Relaxed structures from a DFT study of Ce on Al's site in AlN (P63mc); neutral

They can include metastable forms, forms that only their symmetry keeps from distorting, and reference structures, such as a clean host or a free molecule. Many lattices were held, and may come from another functional.

A supercell with the defect (35 Al, 1 Ce and 36 N atoms, net moment 1 μB), relaxed in r2SCAN:
72
Lattice="9.3154 0 0 4.6577 8.0673 0 0 0 9.952" pbc="T T T"
Al 3.146 1.782 0.002
Al 6.162 1.782 0.002
Ce 9.312 1.794 0.032
Al 4.654 4.484 0.007
Al 7.749 4.529 0.002
Al 10.876 4.529 0.002
Al 6.241 7.141 0.002
Al 12.384 7.141 0.002
N 3.087 1.787 1.912
N 6.221 1.787 1.912
N 4.654 4.484 1.901
N 7.773 4.475 1.912
N 10.851 4.475 1.912
N 6.206 7.189 1.912
N 9.312 7.173 1.899
N 12.418 7.189 1.912
N 9.312 1.795 2.32
Al 4.654 0.893 2.49
Al 3.1 3.586 2.49
Al 6.209 3.586 2.49
Al 4.654 6.279 2.49
Al 7.764 6.279 2.49
Al 10.86 6.279 2.49
Al 1.583 0.879 2.623
Al 7.725 0.879 2.623
Al 9.312 3.627 2.623
N 4.654 0.894 4.38
N 3.105 3.589 4.382
N 6.204 3.589 4.382
N 4.655 6.273 4.382
N 7.763 6.279 4.38
N 10.861 6.279 4.38
N 1.586 0.877 4.494
N 7.723 0.877 4.494
N 9.312 3.63 4.494
Al 3.13 1.806 4.995
Al 6.178 1.806 4.995
Al 9.312 1.795 4.968
Al 4.654 4.484 4.983
Al 7.736 4.503 4.995
Al 10.889 4.503 4.996
Al 6.211 7.142 4.995
Al 12.413 7.143 4.995
Al 9.312 7.173 4.985
N 3.133 1.815 6.865
N 6.176 1.815 6.865
N 9.312 1.795 6.931
N 4.654 4.484 6.884
N 7.726 4.501 6.865
N 10.898 4.501 6.865
N 6.205 7.135 6.865
N 12.419 7.135 6.865
N 9.312 7.173 6.887
Al 1.603 0.867 7.391
Al 7.706 0.867 7.391
Al 9.312 3.649 7.391
Al 4.654 0.9 7.485
Al 3.107 3.59 7.474
Al 6.202 3.59 7.474
Al 4.654 6.271 7.474
Al 7.758 6.275 7.485
Al 10.867 6.275 7.485
N 1.792 0.758 9.236
N 7.517 0.758 9.236
N 9.312 3.868 9.236
N 4.654 0.895 9.376
N 3.099 3.586 9.379
N 6.21 3.586 9.379
N 4.654 6.28 9.379
N 7.762 6.278 9.376
N 10.862 6.278 9.376
Al 9.312 7.173 9.95

A supercell with the defect (95 Al, 1 Ce and 96 N atoms, net moment 1 μB), relaxed in r2SCAN:
192
Lattice="12.4205 0 0 6.2102 10.7565 0 0 0 14.928" pbc="T T T"
Al 3.178 1.777 0
Al 6.21 1.799 0.017
Al 9.241 1.777 0.001
Ce 12.419 1.791 0.013
Al 4.66 4.483 0.008
Al 7.762 4.483 0.008
Al 10.846 4.553 0
Al 13.996 4.552 0
Al 6.21 7.17 0.008
Al 9.31 7.168 0.017
Al 12.42 7.177 0.002
Al 15.531 7.168 0.017
Al 7.814 9.805 0
Al 17.027 9.804 0
Al 10.873 9.857 0.002
Al 13.967 9.856 0.002
N 3.097 1.786 1.911
N 6.21 1.796 1.916
N 9.323 1.786 1.911
N 4.654 4.479 1.909
N 7.767 4.479 1.909
N 10.877 4.478 1.911
N 13.963 4.478 1.911
N 6.21 7.176 1.909
N 9.312 7.169 1.916
N 12.42 7.169 1.908
N 15.528 7.169 1.916
N 7.764 9.87 1.911
N 10.866 9.861 1.908
N 13.974 9.861 1.908
N 17.076 9.87 1.911
N 12.42 1.792 2.3
Al 4.661 0.895 2.503
Al 7.76 0.895 2.503
Al 3.1 3.583 2.503
Al 6.211 3.587 2.499
Al 9.321 3.582 2.503
Al 4.659 6.274 2.499
Al 7.762 6.274 2.499
Al 10.868 6.278 2.503
Al 13.973 6.278 2.503
Al 6.21 8.971 2.503
Al 9.318 8.962 2.503
Al 12.42 8.964 2.493
Al 15.523 8.962 2.503
Al 1.59 0.875 2.613
Al 10.831 0.875 2.613
Al 12.421 3.629 2.613
N 4.662 0.898 4.401
N 7.76 0.898 4.401
N 3.103 3.584 4.406
N 6.211 3.587 4.395
N 9.319 3.584 4.406
N 4.659 6.275 4.395
N 7.762 6.275 4.395
N 10.866 6.278 4.4
N 13.976 6.278 4.401
N 6.211 8.968 4.406
N 9.317 8.961 4.4
N 12.421 8.964 4.392
N 15.525 8.961 4.4
N 1.593 0.874 4.483
N 10.829 0.874 4.483
N 12.421 3.632 4.483
Al 3.124 1.796 5.023
Al 6.21 1.795 4.986
Al 9.297 1.796 5.023
Al 12.421 1.793 4.954
Al 4.66 4.483 4.985
Al 7.761 4.483 4.985
Al 10.856 4.497 5.023
Al 13.985 4.497 5.023
Al 6.21 7.169 4.985
Al 9.314 7.17 4.986
Al 12.421 7.173 4.986
Al 15.527 7.17 4.986
Al 7.77 9.843 5.022
Al 17.071 9.843 5.023
Al 10.87 9.859 4.986
Al 13.971 9.859 4.986
N 3.114 1.796 6.91
N 6.21 1.794 6.882
N 9.306 1.796 6.91
N 12.42 1.792 6.88
N 4.661 4.484 6.88
N 7.759 4.484 6.88
N 10.86 4.487 6.91
N 13.98 4.487 6.91
N 6.21 7.166 6.88
N 9.314 7.17 6.882
N 12.42 7.173 6.881
N 15.527 7.17 6.882
N 7.764 9.85 6.91
N 10.869 9.859 6.881
N 13.971 9.859 6.881
N 17.077 9.85 6.91
Al 1.548 0.899 7.474
Al 4.665 0.893 7.477
Al 7.756 0.893 7.477
Al 10.873 0.899 7.474
Al 3.115 3.591 7.48
Al 6.21 3.587 7.473
Al 9.306 3.591 7.48
Al 12.421 3.58 7.474
Al 4.659 6.274 7.473
Al 7.762 6.274 7.473
Al 10.868 6.283 7.477
Al 13.973 6.283 7.477
Al 6.21 8.952 7.48
Al 9.322 8.96 7.477
Al 12.421 8.964 7.475
Al 15.519 8.959 7.477
N 1.551 0.898 9.383
N 4.666 0.891 9.366
N 7.755 0.891 9.366
N 10.871 0.898 9.383
N 3.116 3.592 9.364
N 6.211 3.587 9.369
N 9.306 3.592 9.364
N 12.421 3.583 9.383
N 4.659 6.275 9.369
N 7.763 6.275 9.369
N 10.87 6.285 9.366
N 13.972 6.285 9.366
N 6.211 8.952 9.364
N 9.325 8.96 9.366
N 12.421 8.964 9.372
N 15.517 8.96 9.366
Al 3.119 1.799 9.937
Al 9.302 1.799 9.937
Al 10.856 4.491 9.937
Al 13.985 4.491 9.937
Al 7.765 9.846 9.937
Al 17.076 9.845 9.937
Al 6.21 1.794 9.959
Al 12.421 1.793 9.984
Al 4.662 4.484 9.963
Al 7.759 4.484 9.963
Al 6.21 7.167 9.963
Al 9.315 7.171 9.959
Al 12.421 7.173 9.963
Al 15.526 7.171 9.959
Al 10.87 9.859 9.963
Al 13.971 9.859 9.963
N 3.134 1.806 11.82
N 9.285 1.806 11.82
N 10.841 4.5 11.821
N 13.999 4.5 11.82
N 7.765 9.828 11.821
N 17.075 9.827 11.82
N 6.21 1.797 11.852
N 12.42 1.792 11.927
N 4.663 4.485 11.861
N 7.758 4.484 11.861
N 6.21 7.165 11.861
N 9.311 7.168 11.852
N 12.42 7.17 11.861
N 15.529 7.168 11.852
N 10.867 9.86 11.861
N 13.973 9.86 11.861
Al 1.62 0.858 12.379
Al 4.667 0.898 12.446
Al 7.753 0.898 12.446
Al 10.801 0.858 12.378
Al 3.108 3.587 12.433
Al 6.21 3.585 12.448
Al 9.313 3.586 12.433
Al 12.421 3.662 12.379
Al 4.658 6.275 12.448
Al 7.763 6.275 12.448
Al 10.862 6.282 12.446
Al 13.979 6.281 12.446
Al 6.21 8.961 12.433
Al 9.319 8.955 12.446
Al 15.522 8.955 12.446
Al 12.42 8.964 12.452
N 1.822 0.742 14.221
N 10.599 0.741 14.221
N 12.421 3.896 14.221
N 4.707 0.893 14.344
N 7.713 0.892 14.344
N 3.102 3.584 14.345
N 9.32 3.583 14.345
N 10.847 6.319 14.344
N 13.994 6.319 14.344
N 9.343 8.923 14.344
N 15.497 8.923 14.344
N 6.21 8.97 14.345
N 12.42 8.964 14.347
N 6.211 3.589 14.351
N 4.661 6.274 14.351
N 7.761 6.274 14.351

A supercell with the defect (35 Al, 1 Ce and 36 N atoms, net moment 1 μB), relaxed in HSE06 with r2SCAN's correction to the forces for the k-mesh:
72
Lattice="9.3133 0 0 4.6567 8.0656 0 0 0 9.9491" pbc="T T T"
Al 3.151 1.777 0.004
Al 6.164 1.777 0.004
Ce 9.313 1.792 0.032
Al 4.657 4.481 0.01
Al 7.752 4.529 0.004
Al 10.876 4.529 0.004
Al 6.246 7.138 0.004
Al 12.382 7.138 0.004
Al 9.314 7.17 0
N 3.087 1.783 1.914
N 6.221 1.783 1.914
N 4.654 4.479 1.903
N 7.772 4.47 1.914
N 10.85 4.47 1.914
N 6.206 7.183 1.914
N 9.311 7.167 1.901
N 12.416 7.183 1.914
N 9.311 1.79 2.317
Al 4.656 0.891 2.492
Al 3.102 3.583 2.492
Al 6.211 3.583 2.492
Al 4.657 6.276 2.492
Al 7.765 6.275 2.492
Al 10.861 6.275 2.492
Al 1.585 0.877 2.625
Al 7.728 0.877 2.625
Al 9.313 3.623 2.625
N 4.659 0.894 4.382
N 3.111 3.589 4.384
N 6.208 3.589 4.384
N 4.659 6.271 4.384
N 7.768 6.278 4.382
N 10.865 6.278 4.382
N 1.591 0.877 4.497
N 7.727 0.877 4.497
N 9.316 3.629 4.497
Al 3.133 1.804 4.997
Al 6.181 1.804 4.997
Al 9.314 1.793 4.971
Al 4.657 4.481 4.985
Al 7.737 4.5 4.997
Al 10.89 4.5 4.997
Al 6.214 7.139 4.997
Al 12.414 7.139 4.997
Al 9.314 7.17 4.986
N 3.134 1.811 6.866
N 6.175 1.811 6.866
N 9.311 1.79 6.932
N 4.654 4.479 6.886
N 7.725 4.496 6.866
N 10.897 4.496 6.866
N 6.205 7.13 6.866
N 12.417 7.129 6.866
N 9.311 7.167 6.887
Al 1.606 0.865 7.392
Al 7.707 0.865 7.391
Al 9.313 3.647 7.392
Al 4.657 0.898 7.485
Al 3.109 3.587 7.475
Al 6.205 3.587 7.475
Al 4.657 6.268 7.475
Al 7.76 6.272 7.485
Al 10.867 6.272 7.485
N 1.799 0.759 9.237
N 7.52 0.758 9.237
N 9.317 3.868 9.237
N 4.66 0.895 9.375
N 3.103 3.584 9.381
N 6.216 3.585 9.381
N 4.66 6.281 9.381
N 7.767 6.277 9.376
N 10.865 6.278 9.375

A supercell with the defect (35 Al, 1 Ce and 36 N atoms, net moment 1 μB), relaxed in PBEsol with r2SCAN's correction to the forces for the k-mesh:
72
Lattice="9.3391 0 0 4.6695 8.0879 0 0 0 9.9644" pbc="T T T"
Al 3.153 1.789 0.008
Al 6.185 1.789 0.007
Ce 9.339 1.797 0.023
Al 4.67 4.494 0.01
Al 7.77 4.534 0.008
Al 10.909 4.533 0.008
Al 6.255 7.158 0.007
Al 9.339 7.189 0.002
Al 12.424 7.158 0.008
N 3.098 1.788 1.921
N 6.236 1.788 1.92
N 4.667 4.491 1.908
N 7.792 4.484 1.921
N 10.882 4.484 1.921
N 6.223 7.201 1.92
N 9.337 7.187 1.906
N 12.45 7.201 1.92
N 9.337 1.795 2.296
Al 4.67 0.893 2.496
Al 3.112 3.594 2.497
Al 6.228 3.594 2.496
Al 4.67 6.292 2.496
Al 7.788 6.293 2.497
Al 10.891 6.294 2.497
Al 1.591 0.879 2.619
Al 7.749 0.879 2.619
Al 9.34 3.634 2.619
N 4.673 0.896 4.391
N 3.12 3.6 4.392
N 6.225 3.599 4.392
N 4.673 6.289 4.392
N 7.79 6.296 4.391
N 10.894 6.296 4.391
N 1.594 0.881 4.5
N 7.751 0.882 4.5
N 9.342 3.637 4.5
Al 3.142 1.81 5.003
Al 6.198 1.81 5.002
Al 9.34 1.798 4.977
Al 4.67 4.494 4.992
Al 7.759 4.513 5.003
Al 10.921 4.513 5.003
Al 6.231 7.159 5.003
Al 9.34 7.19 4.996
Al 12.449 7.159 5.003
N 3.142 1.815 6.878
N 6.192 1.815 6.878
N 9.336 1.795 6.941
N 4.667 4.491 6.896
N 7.747 4.508 6.879
N 10.926 4.508 6.879
N 6.222 7.15 6.879
N 12.451 7.149 6.878
N 9.337 7.187 6.903
Al 1.608 0.869 7.399
Al 7.73 0.869 7.398
Al 9.339 3.654 7.399
Al 4.669 0.901 7.499
Al 3.118 3.597 7.486
Al 6.221 3.597 7.486
Al 4.669 6.284 7.486
Al 7.781 6.289 7.499
Al 10.897 6.289 7.499
N 1.79 0.767 9.254
N 7.553 0.767 9.253
N 9.342 3.864 9.255
N 4.672 0.899 9.394
N 3.116 3.597 9.395
N 6.23 3.597 9.395
N 4.672 6.294 9.395
N 7.787 6.294 9.394
N 10.897 6.294 9.395
